r2SCAN gives W18O55 (P-1) a ΔH_f of -2.25 eV/atom.
r2SCAN predicts that Al8Nb3Ti (I4/mmm) has a bulk modulus K of 133 GPa.
r2SCAN gives cubic TiSrO3(211) (Pm-3m) a valence band maximum below the vacuum level of 6.66 eV. Experimentally, TiSrO3 (cubic perovskite, Pm-3m) has an ionisation energy of 7.5 eV ((001) face, photoelectron spectroscopy).
r2SCAN gives Be3Ir4V (Pmmn) a G-modulus of 137 GPa and an E of 354 GPa.
PBEsol predicts that Th2PO2(10-13) (P-3m1) has a surface formation energy of 1.13 J/m2.
r²SCAN+rVV10 gives Ga6Ti4Li4Na(001) (P4/mmm) a surface formation energy of 0.28 J/m2.
G0W0 with spin-orbit coupling gives BeRb2SiO4 (F-43m) a computed VBM–CBM gap of 7.91 eV.
r²SCAN+U+rVV10 gives Co4(HPO2Cl)(H2PO2)3Cl4·4H2O (P1) a computed minimum direct band gap of 3.68 eV.
HSE06 predicts that NiZn18S18 (P3m1) has a ρ_calc of 4.15 g cm⁻³ and an energy above the lowest-energy combination of other phases of 50 meV/atom.
r2SCAN predicts that Al4Ga3Sb7 (Imm2) has a computed minimum direct band gap of 1.14 eV.
r2SCAN gives the (150) surface of Cu3Sn (Cmcm) a surface formation energy of 1.02 J/m2.
r²SCAN+U (on a learned potential's structures, which DFT didn't relax again where its forces were small, with any size correction from that potential's own relaxations) predicts that BaMn3(P2O7)2 (P21/c) has an interstitial H migration barrier along the lowest-energy path of 0.64 eV.